Au2RuO6 (C2/m); r2SCAN meta-GGA; maximum magnetic moment on an individual atom: 0.84 Bohr magnetons; net magnetization: 0.00 T; magnitude of the spin polarization at the Fermi level: 0.00 %; energy gain of the FM state over the most stable alternative spin configuration: -14.9 meV per magnetic atom
Nb₂V₅MnSiB₄ (I4cm, No. 108); r2SCAN meta-GGA; maximum magnetic moment on an individual atom: 1.36 Bohr magnetons; net magnetization: 0.00 T; magnitude of the spin polarization at the Fermi level: 0.00 %; energy gain of the FM state over the most stable alternative spin configuration: -20.7 meV per magnetic atom
SnIr₂O₆ (Pbcn, No. 60); r²SCAN+rVV10; maximum magnetic moment on an individual atom: 0.25 Bohr magnetons; net magnetization: 0.00 T; energy gain of the FM state over the most stable alternative spin configuration: -9 meV per magnetic atom
TiMnH (P4/nmm, No. 129); r2SCAN meta-GGA; maximum magnetic moment on an individual atom: 3.42 Bohr magnetons; net magnetization: 0.00 T; magnitude of the spin polarization at the Fermi level: 0.00 %; energy gain of the FM state over the most stable alternative spin configuration: -209 meV per magnetic atom
Mo₁₉O₄₈ (P2, No. 3); r²SCAN+U (remark: the magnetic order is undecided); maximum magnetic moment on an individual atom: 1.61 Bohr magnetons; net magnetization: 0.02 T; energy gain of the FM state over the most stable alternative spin configuration: -16 meV per magnetic atom
V₄MnNi₁₀ (Immm, No. 71); r2SCAN meta-GGA; maximum magnetic moment on an individual atom: 3.34 Bohr magnetons; net magnetization: 0.00 T; magnitude of the spin polarization at the Fermi level: 0.00 %; energy gain of the FM state over the most stable alternative spin configuration: -118 meV per magnetic atom
CsFeO₂ (P2₁3, No. 198); r²SCAN+U; maximum magnetic moment on an individual atom: 3.66 Bohr magnetons; net magnetization: 0.00 T; energy gain of the FM state over the most stable alternative spin configuration: -365 meV per magnetic atom [measured: CsFeO2 (Pbca): ordered moment = 3.9 μB (for Fe, neutron powder diffraction)]
VGe₂ (P6₂22, No. 180); r2SCAN meta-GGA; maximum magnetic moment on an individual atom: 0.43 Bohr magnetons; net magnetization: 0.11 T; magnitude of the spin polarization at the Fermi level: 34 %; energy gain of the FM state over the most stable alternative spin configuration: 7 meV per magnetic atom
CuCd₃O₄ (P4̄m2, No. 115); r²SCAN+U; maximum magnetic moment on an individual atom: 0.63 Bohr magnetons; net magnetization: 0.00 T; energy gain of the FM state over the most stable alternative spin configuration: -12 meV per magnetic atom
Co₃Ga₂ (I4/mmm, No. 139); r²SCAN+rVV10 (remark: the magnetic order is undecided); maximum magnetic moment on an individual atom: 1.75 Bohr magnetons; net magnetization: 0.56 T; magnitude of the spin polarization at the Fermi level: 58 %; energy gain of the FM state over the most stable alternative spin configuration: 72 meV per magnetic atom
marcasite MnSb₂; DFT (PBEsol); maximum magnetic moment on an individual atom: 2.12 Bohr magnetons; net magnetization: 0.00 T; magnitude of the spin polarization at the Fermi level: 0.00 %; energy gain of the FM state over the most stable alternative spin configuration: -36 meV per magnetic atom [measured: ordered moment = 2.7 μB (for Mn, 4 K, powder neutron diffraction)]
Sc3TiMnP5 (P-3m1); r²SCAN+rVV10; maximum magnetic moment on an individual atom: 3.63 Bohr magnetons; net magnetization: 0.00 T; magnitude of the spin polarization at the Fermi level: 0.00 %; energy gain of the FM state over the most stable alternative spin configuration: -8.9 meV per magnetic atom
Ti₅Mn₄ (P3̄1m, No. 162); r2SCAN meta-GGA; maximum magnetic moment on an individual atom: 2.84 Bohr magnetons; net magnetization: 0.34 T; magnitude of the spin polarization at the Fermi level: 56 %
CaCu₃CoGe₂TaO₁₂ (P1̄, No. 2); HSE06 hybrid DFT (remark: the magnetic order is undecided); maximum magnetic moment on an individual atom: 0.74 Bohr magnetons; net magnetization: 0.06 T; energy gain of the FM state over the most stable alternative spin configuration: 0.0 meV per magnetic atom
Ti₃NbFe₈Sn₄ (Pm3̄m, No. 221); r2SCAN meta-GGA; maximum magnetic moment on an individual atom: 2.17 Bohr magnetons; net magnetization: 0.00 T; magnitude of the spin polarization at the Fermi level: 0.00 %
NiZrWN₄ (P4₁22, No. 91); r2SCAN meta-GGA; maximum magnetic moment on an individual atom: 1.46 Bohr magnetons; net magnetization: 0.00 T; energy gain of the FM state over the most stable alternative spin configuration: -19 meV per magnetic atom
BeV₄O₉ (P4/n, No. 85); r²SCAN+U; maximum magnetic moment on an individual atom: 0.69 Bohr magnetons; net magnetization: 0.00 T; energy gain of the FM state over the most stable alternative spin configuration: -34.1 meV per magnetic atom
RuO₂ (I4/m, No. 87); r2SCAN meta-GGA; maximum magnetic moment on an individual atom: 0.80 Bohr magnetons; net magnetization: 0.00 T; magnitude of the spin polarization at the Fermi level: 0.00 %; energy gain of the FM state over the most stable alternative spin configuration: -59 meV per magnetic atom
La₇V₈O₂₄ (P1, No. 1); r2SCAN meta-GGA (remark: the magnetic order is undecided); maximum magnetic moment on an individual atom: 1.26 Bohr magnetons; net magnetization: 0.07 T; energy gain of the FM state over the most stable alternative spin configuration: -26 meV per magnetic atom
CrZrSe3F (C2/m); r²SCAN+rVV10 (remark: the magnetic order is undecided); maximum magnetic moment on an individual atom: 2.95 Bohr magnetons; net magnetization: 0.29 T; energy gain of the FM state over the most stable alternative spin configuration: 1 meV per magnetic atom
Ni₃Pd₄Cu (R3̄m, No. 166); r2SCAN meta-GGA; maximum magnetic moment on an individual atom: 0.98 Bohr magnetons; net magnetization: 0.38 T; magnitude of the spin polarization at the Fermi level: 57 %; energy gain of the FM state over the most stable alternative spin configuration: 60.9 meV per magnetic atom
BaV2OTe2 (P4/mmm); r²SCAN+rVV10; maximum magnetic moment on an individual atom: 1.93 Bohr magnetons; net magnetization: 0.00 T; energy gain of the FM state over the most stable alternative spin configuration: -297 meV per magnetic atom
K2Cu4Co2S5 (I4/mmm); DFT (PBEsol) (remark: the magnetic order is undecided); maximum magnetic moment on an individual atom: 0.67 Bohr magnetons; net magnetization: 0.08 T; magnitude of the spin polarization at the Fermi level: 23 %; energy gain of the FM state over the most stable alternative spin configuration: 0.0 meV per magnetic atom
Ca₃Ru (Cmmm, No. 65); r2SCAN meta-GGA (remark: the magnetic order is undecided); maximum magnetic moment on an individual atom: 0.07 Bohr magnetons; net magnetization: 0.01 T; magnitude of the spin polarization at the Fermi level: 19 %; energy gain of the FM state over the most stable alternative spin configuration: 0.0 meV per magnetic atom
Ni2Al6O11 (P-1); r²SCAN+U; maximum magnetic moment on an individual atom: 1.68 Bohr magnetons; net magnetization: 0.00 T; energy gain of the FM state over the most stable alternative spin configuration: -5 meV per magnetic atom
Sc₂MoO₅ (P6₃/mmc, No. 194); r2SCAN meta-GGA (remark: the magnetic order is undecided); maximum magnetic moment on an individual atom: 0.46 Bohr magnetons; net magnetization: 0.12 T; magnitude of the spin polarization at the Fermi level: 81 %; energy gain of the FM state over the most stable alternative spin configuration: 0.0 meV per magnetic atom
Y₃ScSi₃ (Cmcm, No. 63); r2SCAN meta-GGA (remark: the magnetic order is undecided); maximum magnetic moment on an individual atom: 0.20 Bohr magnetons; net magnetization: 0.00 T; magnitude of the spin polarization at the Fermi level: 0.00 %; energy gain of the FM state over the most stable alternative spin configuration: -1 meV per magnetic atom
Cu2CoTiS4 (I-42m); r2SCAN meta-GGA; maximum magnetic moment on an individual atom: 2.28 Bohr magnetons; net magnetization: 0.00 T; energy gain of the FM state over the most stable alternative spin configuration: -8 meV per magnetic atom
Au₂ScRuO₆ (P2/m, No. 10); r2SCAN meta-GGA; maximum magnetic moment on an individual atom: 1.34 Bohr magnetons; net magnetization: 0.00 T; magnitude of the spin polarization at the Fermi level: 0.00 %; energy gain of the FM state over the most stable alternative spin configuration: -20 meV per magnetic atom
Cr3ZnB (Cmcm); r2SCAN meta-GGA; maximum magnetic moment on an individual atom: 2.65 Bohr magnetons; net magnetization: 0.33 T; magnitude of the spin polarization at the Fermi level: 52 %
Y2IrO5 (C2/m); r2SCAN meta-GGA (remark: the magnetic order is undecided); maximum magnetic moment on an individual atom: 0.52 Bohr magnetons; net magnetization: 0.11 T; magnitude of the spin polarization at the Fermi level: 100 %; energy gain of the FM state over the most stable alternative spin configuration: 1 meV per magnetic atom
Y₂Cr₃Sn₅ (Cmcm, No. 63); r2SCAN meta-GGA (remark: the magnetic order is undecided); maximum magnetic moment on an individual atom: 3.11 Bohr magnetons; net magnetization: 0.00 T; magnitude of the spin polarization at the Fermi level: 0.00 %